Compound & Symmetry & System & Functional & Result & expt. \\
\hline
K3Te7 & Cmmm, orthorhombic & - & GGA-PBEsol & cell volume per atom 38.3 Å^3/atom & - \\
PtO2 & Pbcn & - & r2SCAN+rVV10 & calculated band gap 0.66 eV & PtO2 (P-3m1): band gap = 1.8 eV (nanostructure, quoted from Jin et al.) \\
K4Cr3O6Cl7 & P-1, triclinic & - & r²SCAN & cell volume per atom 32.8 Å^3/atom & - \\
Zr8Mo4O15(O2)(PO4)8 & P1, triclinic & - & HSE & calculated band gap 4.72 eV & - \\
Ca2Ni3Ru3B4 & Imm2, orthorhombic & - & r²SCAN & density 6.90 g/cm^3; E_coh per atom 5.49 eV per atom; density of states at the Fermi level 0.23 per eV per atom & - \\
KAgS & Pnma, orthorhombic & - & GGA-PBE & ΔEf -0.73 eV per atom & - \\
CrNiAs & P-62m, hexagonal & - & r2SCAN+rVV10 & maximum local magnetic moment 3.15 μB; spontaneous magnetization 0.92 T; magnitude of the spin polarisation of the Fermi-level density of states 16 %; FM stabilisation energy against the most favourable competing order 77 meV per magnetic atom & ordered moment = 1.25 μB (powder, for Cr, neutron diffraction), saturation moment per atom = 0.3713 μB (powder, 4.2 K, SQUID magnetometry) \\
AlMoO4 & C2/m & - & r²SCAN & ΔEf -2.61 eV per atom & - \\
Tl2PtS2 & Pbam, orthorhombic & - & r²SCAN & shear modulus μ 9 GPa; elastic modulus (E) 26 GPa & - \\
K2AgCuO4 & Pmmm, orthorhombic & - & r2SCAN+rVV10 & density 4.48 g/cm^3; formation energy with respect to competing phases 12 meV per atom; E_coh per atom 3.56 eV per atom & - \\
CsNaS & P4/nmm, tetragonal & - & HSEsol & cell volume per atom 29.2 Å^3/atom & volume = 30.43 Å³/atom (diffraction) \\
HgZnGeS4 & Pc, monoclinic & - & HSE & magnetic moment per atom 0.00 μB/atom & - \\
YBiF6 & P-6, hexagonal & - & r²SCAN & density 6.01 g/cm^3; formation energy with respect to competing phases 27 meV per atom; E_coh per atom 4.98 eV per atom & - \\
Lu4OsAu3 & Im-3m, cubic & non-spin-polarized & r²SCAN & ΔEf -0.73 eV per atom & - \\
Co3InC & Pm-3m, cubic & - & r²SCAN & maximum local magnetic moment 1.04 μB; spontaneous magnetization 0.62 T; magnitude of the spin polarisation of the Fermi-level density of states 1 %; FM stabilisation energy against the most favourable competing order 31 meV per magnetic atom & - \\
MnFe2O4 (manganous ferrite) & I-42m, tetragonal & - & r2SCAN+U & density 3.95 g/cm^3 & MnFe2O4 (spinel, Fd-3m): density = 5 g/cm³ (X-ray density) \\
Cs2Cd3Te4 & P42/nnm & - & HSE & calculated direct gap Eg^dir 2.06 eV & Cs2Cd3Te4 (Ibam): band gap = 2.45 eV (direct) \\
LuCl3 (lutetium trichloride) & R-3, rhombohedral & - & r²SCAN & clamped-ion permittivity ε∞ computed with the r2SCAN functional 2.84 & - \\
NbBC & Cmcm & - & r²SCAN & bulk modulus B0 288 GPa & - \\
HfMo2 & P63/mmc & - & GGA-PBE & magnetic moment per atom 0.00 μB/atom & - \\
CuAs2P2Br & P-1, triclinic & - & r²SCAN & cell volume per atom 23.0 Å^3/atom & - \\
YCuZn2Te4 & R3m, rhombohedral & - & r²SCAN & density 5.80 g/cm^3; formation energy with respect to competing phases 18 meV per atom; E_coh per atom 3.31 eV per atom & - \\
Rb2NaGdCl6 & P21/c, monoclinic & - & the free ion's multiplets & effective magnetic moment of the free f ion at 300 K 7.9 μB & - \\
NaPrPtSn & F-43m, cubic & - & r²SCAN & ΔEf -0.77 eV per atom & - \\